First-principles data

Crystal, Space group, Case, Method, Remark, Result, lab value
MnSnAs, Fddd, -, GGA-PBE, -, maximum atom-resolved spin moment 2.650 Bohr magnetons, -
K2Te3, Pnma, "+2.25% biaxial strain in the (001) plane, other dimensions held", GGA-PBE, "doubtful: the k-points may have missed a band edge, or a crossing of bands", calculated energy gap 0.6 eV, -
SrHCl, P63/mmc, -, GGA-PBE, -, G_VRH 23.51 GPa; Hill-averaged Young's modulus 57.37 GPa; C11 73.76 GPa; C12 22.47 GPa; C13 18.75 GPa, -
Sr₂PbTiO₆, I4/m, -, GGA-PBEsol, -, mean atomic volume 13 A^3/atom, -
Ge₂Si₅C₅, Cm, -, GFN1-xTB (tight binding), -, density of electronic states g(E) within roughly 0.4 eV on either side of the Fermi level 0.168 states/eV per atom, -
La₂PdSi₆, Amm2, -, GGA-PBEsol, -, density of electronic states g(E) within roughly 0.2 eV on either side of the Fermi level 0.356 states/eV per atom, -
Nb2O5, Pmm2, -, GGA-PBEsol, -, a 3.808 Å; lattice constant b 7.314 Å; length of lattice vector c 6.184 Å; ρ 5.125 g/cm3; avg. NN distance rNN 1.917 Å, Nb2O5 (phase not stated): density 4.47 g/cm³
HgZn₃S₄, P3m1, applied [1-100]–[11-20] shear of +1.12%, HSE06@PBE, -, calculated energy gap 1.7 eV, -
FeIrMn₂, Fm-3m, [001] axis strained uniaxially by +1%, GGA-PBE, -, density of electronic states g(E) within roughly 0.2 eV on either side of the Fermi level 0.877 states/eV per atom; mean Fermi velocity ⟨vF⟩ 3.200 10⁵ m/s; spin polarisation in the vicinity of the Fermi level 81.26 %; maximum atom-resolved spin moment 2.666 Bohr magnetons; strain energy 0.353 meV/atom; applied uniaxial stress (σ > 0 for tension) 0.932 GPa, -
Sb₂O₃ (diantimony trioxide), P-3m1, -, r2SCAN+D4, -, minimum optical phonon frequency ω_min at the Γ point (imaginary modes negative) -191.3 cm^-1, -
HfSi₂ (hafnium disilicide), Fm-3m, -, GGA-PBEsol, -, density of electronic states g(E) within roughly 0.2 eV on either side of the Fermi level 0.732 states/eV per atom; mean Fermi velocity ⟨vF⟩ 4.486 10⁵ m/s; energy per atom referenced to the Cmcm structure 867.2 meV/atom, -
In₂AlAs₂Sb, Imm2, "uniaxial ε_[001] = +2%, ε⊥ = 0", PBEsol+D3(BJ), -, calculated energy gap 0.0 eV, -
cubic perovskite potassium niobium oxide, -, +0.75% equibiaxial strain in (001), PET-OMAD-S (machine-learned potential), without LO-TO splitting, maximum zone-center phonon frequency (no LO-TO splitting) 472 cm^-1, "unstrained KNbO3 (cubic, Pm-3m): highest zone-centre phonon 815 cm⁻¹ (1180 K, LO3 mode, IR reflectance)"
W2Mo2S7Se, Pm, -1% biaxial strain in the (001) plane, PBE+D3(BJ), -, first-shell Se bond distance (max.) 2.519 Å; out-of-plane strain ε⊥ for the (001) orientation 0.538 %, -
rock salt potassium chloride, Fm-3m, -, GGA-PBE, -, mean atomic volume 32 A^3/atom, volume 30.94 Å³/atom (diffraction)
MgNi₂Sn, Fm-3m, -, GGA-PBEsol, -, B0 130 GPa, -
RuIrCu₄Al₆, P2/m, -, SevenNet-0 (machine-learned potential), -, mean atomic volume 14 A^3/atom, -
Ge5C7, Cm, -0.75% biaxial strain in the (010) plane, r²SCAN, -, density of electronic states g(E) within roughly 0.4 eV on either side of the Fermi level 0.145 states/eV per atom; strain energy 0.312 meV/atom; mean in-plane stress σ∥ (positive = tensile) -0.795 GPa, -
Mn2PI, P3m1, -, GGA-PBE, not the ground state, magnetic moment 1.9 μB per atom, -
germanium-IV, -, -, r²SCAN, -, calculated energy gap 0.0 eV, -
VN (vanadium mononitride), P6₃mc, -, GGA-PBE, -, mean atomic volume 11 A^3/atom, "VN (Fm-3m): volume 8.82 Å³/atom (293 K, diffraction)"
As₂Sb₂SeTe₅, Pm, -, PET-MAD-S 1.6 (machine-learned potential), without LO-TO splitting, maximum zone-center phonon frequency (no LO-TO splitting) 202 cm^-1, -
RbBr (rubidium bromide), Pm-3m, -, GGA-PBEsol, -, total (electronic + ionic) dielectric constant 8, RbBr (Fm-3m): static permittivity 5 (at 2 MHz)
SrPbTi₂O₆, Pmm2, +2.4% equibiaxial strain in (100), GGA-PBEsol, -, first-shell Pb bond distance (max.) 2.542 Å; out-of-plane strain ε⊥ for the (100) orientation -1.516 %, -